Computed values

KInSb4 (C2), temperature: 300 by Boltzmann equation in PET-MAD, on a structure that the potential relaxed and DFT didn't → relative coherence contribution to the lattice thermal conductivity at 300 K (BTE, machine-learned potential) 8.00 %, four-phonon scattering rate normalized to the total rate for heat-carrying phonons at 300 K (BTE with MLP force constants) 17.0 %, κ-weighted median phonon MFP (MLIP, BTE, 300 K) 13.0 nm, lattice thermal conductivity κ_a at 300 K (Boltzmann transport, ML potential) 1.06 W/(m K), lattice contribution to the thermal conductivity along b at 300 K (Boltzmann transport, ML interatomic potential) 0.62 W/(m K), κ_ph ∥ c (300 K, BTE, ML potential) 0.38 W/(m K)
FeSbO4 (#109), temperature: 300 by Boltzmann equation in PET-OMat, on a structure that the potential relaxed and DFT didn't → relative coherence contribution to the lattice thermal conductivity at 300 K (BTE, machine-learned potential) 3.08 %, four-phonon scattering rate normalized to the total rate for heat-carrying phonons at 300 K (BTE with MLP force constants) 3.1 %, κ-weighted median phonon MFP (MLIP, BTE, 300 K) 61.6 nm, lattice thermal conductivity κ_a at 300 K (Boltzmann transport, ML potential) 17.65 W/(m K), lattice contribution to the thermal conductivity along b at 300 K (Boltzmann transport, ML interatomic potential) 17.65 W/(m K), κ_ph ∥ c (300 K, BTE, ML potential) 25.03 W/(m K)
AlGeP (#156), temperature: 300 by Boltzmann equation in PET-MAD, on a structure that the potential relaxed and DFT didn't → relative coherence contribution to the lattice thermal conductivity at 300 K (BTE, machine-learned potential) 0.00 %, four-phonon scattering rate normalized to the total rate for heat-carrying phonons at 300 K (BTE with MLP force constants) 8.0 %, κ-weighted median phonon MFP (MLIP, BTE, 300 K) 113.0 nm, lattice thermal conductivity κ_a at 300 K (Boltzmann transport, ML potential) 47.38 W/(m K), lattice contribution to the thermal conductivity along b at 300 K (Boltzmann transport, ML interatomic potential) 47.38 W/(m K), κ_ph ∥ c (300 K, BTE, ML potential) 25.47 W/(m K)
CaO (#225), temperature: 300, grain: 20 by Boltzmann equation in PET-MAD, on a structure that the potential relaxed and DFT didn't → relative coherence contribution to the lattice thermal conductivity at 300 K (BTE, machine-learned potential) 0.52 %, four-phonon scattering rate normalized to the total rate for heat-carrying phonons at 300 K (BTE with MLP force constants) 11.1 %, κ-weighted median phonon MFP (MLIP, BTE, 300 K) 29.1 nm, lattice thermal conductivity κ_a at 300 K (Boltzmann transport, ML potential) 26.12 W/(m K), lattice contribution to the thermal conductivity along b at 300 K (Boltzmann transport, ML interatomic potential) 26.12 W/(m K), κ_ph ∥ c (300 K, BTE, ML potential) 26.12 W/(m K); vs lab value: CaO (rock salt, Fm-3m): thermal conductivity = 29 W/(m K) (293 K)
ZnGa2O4 (#227), temperature: 300 by Boltzmann equation in PET-MAD, on a structure that the potential relaxed and DFT didn't → relative coherence contribution to the lattice thermal conductivity at 300 K (BTE, machine-learned potential) 3.67 %, four-phonon scattering rate normalized to the total rate for heat-carrying phonons at 300 K (BTE with MLP force constants) 3.1 %, κ-weighted median phonon MFP (MLIP, BTE, 300 K) 115.7 nm, lattice thermal conductivity κ_a at 300 K (Boltzmann transport, ML potential) 21.23 W/(m K), lattice contribution to the thermal conductivity along b at 300 K (Boltzmann transport, ML interatomic potential) 21.23 W/(m K), κ_ph ∥ c (300 K, BTE, ML potential) 21.23 W/(m K); vs lab value: thermal conductivity = 22.13 W/(m K) (spinel, single crystal, 298 K), thermal conductivity = 19.46 W/(m K) (polycrystal, 295 K)
La3SbO3 (#163), temperature: 300 by Boltzmann equation in PET-MAD, on a structure that the potential relaxed and DFT didn't → relative coherence contribution to the lattice thermal conductivity at 300 K (BTE, machine-learned potential) 10.49 %, four-phonon scattering rate normalized to the total rate for heat-carrying phonons at 300 K (BTE with MLP force constants) 4.5 %, κ-weighted median phonon MFP (MLIP, BTE, 300 K) 31.7 nm, lattice thermal conductivity κ_a at 300 K (Boltzmann transport, ML potential) 2.61 W/(m K), lattice contribution to the thermal conductivity along b at 300 K (Boltzmann transport, ML interatomic potential) 2.61 W/(m K), κ_ph ∥ c (300 K, BTE, ML potential) 2.21 W/(m K)
Y2Pt2O7 (#227), temperature: 300 by Boltzmann equation in PET-MAD, on a structure that the potential relaxed and DFT didn't → relative coherence contribution to the lattice thermal conductivity at 300 K (BTE, machine-learned potential) 2.67 %, four-phonon scattering rate normalized to the total rate for heat-carrying phonons at 300 K (BTE with MLP force constants) 4.3 %, κ-weighted median phonon MFP (MLIP, BTE, 300 K) 177.1 nm, lattice thermal conductivity κ_a at 300 K (Boltzmann transport, ML potential) 21.22 W/(m K), lattice contribution to the thermal conductivity along b at 300 K (Boltzmann transport, ML interatomic potential) 21.22 W/(m K), κ_ph ∥ c (300 K, BTE, ML potential) 21.22 W/(m K)
HfO2 (I41/amd), temperature: 300 by Boltzmann equation in PET-MAD, on a structure that the potential relaxed and DFT didn't → relative coherence contribution to the lattice thermal conductivity at 300 K (BTE, machine-learned potential) 2.35 %, four-phonon scattering rate normalized to the total rate for heat-carrying phonons at 300 K (BTE with MLP force constants) 8.9 %, κ-weighted median phonon MFP (MLIP, BTE, 300 K) 29.2 nm, lattice thermal conductivity κ_a at 300 K (Boltzmann transport, ML potential) 16.26 W/(m K), lattice contribution to the thermal conductivity along b at 300 K (Boltzmann transport, ML interatomic potential) 16.26 W/(m K), κ_ph ∥ c (300 K, BTE, ML potential) 7.71 W/(m K); vs lab value: HfO2 (phase not stated): thermal conductivity = 1.14 W/(m K) (298 to 698 K), thermal conductivity = 1.7 W/(m K) (298 K, typical insulator ceramic, specific gravity 9.0)
V4O9 (#188), temperature: 300 by Boltzmann equation in PET-OMat, on a structure that the potential relaxed and DFT didn't → relative coherence contribution to the lattice thermal conductivity at 300 K (BTE, machine-learned potential) 32.87 %, four-phonon scattering rate normalized to the total rate for heat-carrying phonons at 300 K (BTE with MLP force constants) 24.0 %, κ-weighted median phonon MFP (MLIP, BTE, 300 K) 5.2 nm, lattice thermal conductivity κ_a at 300 K (Boltzmann transport, ML potential) 1.04 W/(m K), lattice contribution to the thermal conductivity along b at 300 K (Boltzmann transport, ML interatomic potential) 1.04 W/(m K), κ_ph ∥ c (300 K, BTE, ML potential) 2.20 W/(m K)
Be3PoTe2 (#44), temperature: 300 by Boltzmann equation in PET-MAD, on a structure that the potential relaxed and DFT didn't → relative coherence contribution to the lattice thermal conductivity at 300 K (BTE, machine-learned potential) 0.18 %, four-phonon scattering rate normalized to the total rate for heat-carrying phonons at 300 K (BTE with MLP force constants) 10.4 %, κ-weighted median phonon MFP (MLIP, BTE, 300 K) 188.4 nm, lattice thermal conductivity κ_a at 300 K (Boltzmann transport, ML potential) 40.90 W/(m K), lattice contribution to the thermal conductivity along b at 300 K (Boltzmann transport, ML interatomic potential) 30.93 W/(m K), κ_ph ∥ c (300 K, BTE, ML potential) 31.82 W/(m K)
Cs3CdGaSe4 (P212121), temperature: 300 by Boltzmann equation in PET-MAD, on a structure that the potential relaxed and DFT didn't → relative coherence contribution to the lattice thermal conductivity at 300 K (BTE, machine-learned potential) 63.19 %, four-phonon scattering rate normalized to the total rate for heat-carrying phonons at 300 K (BTE with MLP force constants) 16.5 %, κ-weighted median phonon MFP (MLIP, BTE, 300 K) 1.8 nm, lattice thermal conductivity κ_a at 300 K (Boltzmann transport, ML potential) 0.16 W/(m K), lattice contribution to the thermal conductivity along b at 300 K (Boltzmann transport, ML interatomic potential) 0.32 W/(m K), κ_ph ∥ c (300 K, BTE, ML potential) 0.18 W/(m K)
SnGeSi4 (#164), temperature: 300 by Boltzmann equation in PET-MAD, on a structure that the potential relaxed and DFT didn't → relative coherence contribution to the lattice thermal conductivity at 300 K (BTE, machine-learned potential) 0.66 %, four-phonon scattering rate normalized to the total rate for heat-carrying phonons at 300 K (BTE with MLP force constants) 7.4 %, κ-weighted median phonon MFP (MLIP, BTE, 300 K) 136.4 nm, lattice thermal conductivity κ_a at 300 K (Boltzmann transport, ML potential) 45.00 W/(m K), lattice contribution to the thermal conductivity along b at 300 K (Boltzmann transport, ML interatomic potential) 45.00 W/(m K), κ_ph ∥ c (300 K, BTE, ML potential) 19.23 W/(m K)